1. tin vanadium oxide SnVO$_{4}$ [Cmmm]: r2SCAN+U with the gap of HSE06, with independent particles extinction coefficient κ of the film at a wavelength of 365 nm 0.10, refractive index n of the film at 365 nm 2.48
2. calcium manganese titanium oxide Ca$_{4}$MnTiO$_{8}$ [Cmmm]: r2SCAN+U crystal density 3.89 g/cm^3, energy relative to the most stable decomposition products 14 meV per atom
3. Li2CuSn [F-43m]: r²SCAN crystal density 5.31 g/cm^3, energy relative to the most stable decomposition products -11 meV per atom, cohesive energy (E$_{coh}$) 2.90 eV per atom, density of states at the Fermi level 0.25 per eV per atom
4. C11b Hf$_{2}$Cu, (001) face: r²SCAN work function 4.37 eV
5. Y4Ga2O [I4/mmm]: r²SCAN K$_{0}$ 78 GPa
6. V$_{6}$Mo$_{5}$Fe intermetallic [Immm]: r2SCAN, from the optical spectrum plasma frequency ω$_{p}$ of the free electrons 5.95 eV
7. BaLaGaO4 [P212121]: Meep, on r2SCAN with the gap of HSE06 WGP extinction ratio at 193 nm 8.6 dB, wire grid polarizer transmission (193 nm) 41 %
8. Y2MgZn3 [P-3m1], spin-orbit: if heavy: phonons alone in r2SCAN, at 300 K phonon-limited electrical resistivity at 300 K 33.92 μΩ cm, r2SCAN electron mean free path at 300 K, including any spin-orbit correction 4.1 nm
9. Zr$_{2}$CS MAX phase [P6$_{3}$/mmc], (10-10) face: GGA-PBEsol surface energy σ 1.94 J m-2
10. AuTl$_{3}$Bi intermetallic [P4$_{2}$/mnm]: Meep, on r2SCAN dense-line contrast of the mask 93.7 %, mask-induced best-focus difference between two pitches 16.8 nm
11. Sc3GaO [Pm-3m], (100) surface: r²SCAN surface energy σ 1.23 J m-2
12. strontium aluminum germanide SrAlGe [P-6m2], (10-12) face: r²SCAN surface energy σ 0.86 J m-2
13. barium bismuth oxide Ba$_{3}$BiO [Pm-3m], (211) face: r2SCAN+rVV10 work function 2.39 eV
14. α-Li$_{2}$O, temperature: 300: r²SCAN lattice thermal conductivity along the most conductive direction at 300 K (BTE, r2SCAN) 22.34 W/m·K, isotopically pure average lattice thermal conductivity at 300 K (r2SCAN, BTE) 23.21 W/m·K, Γ$_{4ph}$/Γ$_{total}$ of heat-carrying phonons at 300 K (r2SCAN, BTE) 10.0 %, phonon mean free path at 50% cumulative lattice thermal conductivity at 300 K (BTE, r2SCAN) 11.4 nm, a-axis lattice thermal conductivity at 300 K (r2SCAN, phonon BTE) 22.34 W/m·K, r2SCAN lattice thermal conductivity κ$_{L}$ in the b direction at 300 K from the phonon Boltzmann equation 22.34 W/m·K
15. vanadium telluride VTe$_{2}$ [P-3m1]: r²SCAN chroma C* 6, CIELAB L* 69, CIELAB red–green component 4, b* 4, smallest principal plasma frequency ħω_p 1.67 eV, ratio of the second-largest to the largest principal plasma energy 0.72
16. gallium selenide Ga$_{2}$Se$_{3}$ [I4$_{1}$md]: r²SCAN G-modulus 17 GPa, tensile modulus 43 GPa [experiment: Ga2Se3 (F-43m): Young's modulus = 60.5 GPa (Berkovich nanoindentation)]
17. Zr$_{4}$SiN$_{2}$ [Cmcm]: r²SCAN lowest principal value of ρ$_{e}$-ph at 300 K from r2SCAN with any correction for spin-orbit interaction 45.02 μΩ cm
18. Sr3Al2O6 [I4/mmm]: Boltzmann equation in r2SCAN Wigner coherence term as a fraction of the total lattice thermal conductivity at 300 K (r2SCAN, Boltzmann transport) 5.47 %, lattice thermal conductivity anisotropy κ$_{max}$/κ$_{min}$ at 300 K (r2SCAN) 1.62, r2SCAN phonon thermal conductivity κ$_{ph}$ in the direction of poorest heat conduction at 300 K 6.32 W/m·K, r2SCAN average phonon linewidth-to-frequency ratio at 300 K 1.8 %, directionally averaged lattice thermal conductivity κ$_{L}$ at 300 K from the r2SCAN phonon BTE 8.93 W/m·K
19. AgAlGeSe$_{4}$ [I-4]: r2SCAN's bands fitted to HSE06's (with spin-orbit coupling) bandgap of the input band structure (HSE06 with SOC) 2.37 eV
20. bismuth sulfide Bi$_{5}$S$_{7}$ [C2/m]: r2SCAN+rVV10 energy width ΔE of the transparent range above the lowest plasmon resonance 0.00 eV, spectral width of the hyperbolic region 0.00 eV, chroma C* 7, CIELAB L* 71, CIELAB red–green component -1, b* -7
21. LaSc$_{4}$Ag$_{5}$ intermetallic [P4/mmm]: r²SCAN ΔH$_{f}$ -0.26 eV per atom
22. Gd3Ni6Al2 [Im-3m], (110) surface: r²SCAN surface energy σ 1.43 J m-2
23. alpha-Bi$_{2}$O$_{2}$(SeO$_{3}$), gap: HSE06, wavelength: 589, thickness: 500: r2SCAN with spin-orbit coupling, by independent particles and with the shift to HSE06's gap, at long wavelengths n(0) (IPA, with SOC) 2.20, long-wavelength birefringence in the independent-particle approximation with spin-orbit coupling 0.084
24. langasite-type Sr$_{3}$Ga$_{3}$TaSi$_{2}$O$_{14}$: HSE theoretical band gap 5.81 eV